## cubic KCu3MnS4 [P-43m, cubic], +0.75% biaxial strain parallel to (001)
PBEsol results
volume per atom: 20.5 A^3/atom

## orthorhombic ordered Cd0.25Mg0.75S0.5Se0.5 [Cmm2, orthorhombic], -0.75% biaxial strain parallel to (001)
PBE results
volume per atom: 25.8 A^3/atom

## trigonal iridium ditelluride, +2% biaxial strain parallel to (0001)
PBE+D3(BJ) results
volume per atom: 24.2 A^3/atom
experiment: unstrained IrTe2 (C2): volume = 23.77 Å³/atom (100 K, diffraction)

## trigonal Cd5MgS5Se [P3m1, trigonal], pressure: 0.5 GPa
r2SCAN results
volume per atom: 25.3 A^3/atom

## monoclinic ordered Ge0.25Si0.75O2 [C2, monoclinic], +2% biaxial strain parallel to (001)
PBEsol results
volume per atom: 15.2 A^3/atom

## trigonal ordered Cd0.5Zn0.5Se0.5Te0.5 [P3m1, trigonal], ε_[11-20] = -0.8%, uniaxial
PBEsol results
volume per atom: 28.0 A^3/atom

## orthorhombic Ta2WSi6 [C222, orthorhombic]
MACE-MPA-0 (machine-learned potential) results
volume per atom: 14.1 A^3/atom

## Cd2Hg2ZnTe5 [R3m], -0.75% biaxial strain in the (0001) plane
Stillinger-Weber (force field) results
volume per atom: 32.3 A^3/atom

## tetragonal Mn3Sn [I4/mmm, tetragonal], +2.4% biaxial strain parallel to (001)
PBEsol results
volume per atom: 13.9 A^3/atom
experiment: unstrained Mn3Sn (P63/mmc): volume = 15.77 Å³/atom (diffraction)

## monoclinic ordered GaAs0.25P0.25Sb0.5 [Pm, monoclinic]
PBE+D3 results
remark: doubtful: the cell isn't fully relaxed
volume per atom: 25.6 A^3/atom

## monoclinic AuNaTe4 [P2/c, monoclinic], pressure: 8 GPa
PBE results
volume per atom: 26.3 A^3/atom

## rhombohedral CdCl2 (cadmium chloride) [R-3m, rhombohedral]
r2SCAN+D3(BJ)-ATM results
volume per atom: 25.0 A^3/atom
experiment: volume = 24.94 Å³/atom (diffraction)

## In8P3NAs4 [R3m]
MACE-MPA-0 (machine-learned potential) results
volume per atom: 26.4 A^3/atom

## monoclinic SrZrCo4As4 [C2/m, monoclinic], ferromagnetic (110) planes stacked antiferromagnetically
PBEsol results
volume per atom: 15.2 A^3/atom

## hexagonal Zr5CuPb3 [P6_3/mcm, hexagonal], -1% biaxial strain parallel to (10-10)
EAM (force field) results
volume per atom: 26.8 A^3/atom

## W2MoReSe8 [Pmm2]
r2SCAN+rVV10 results
volume per atom: 20.7 A^3/atom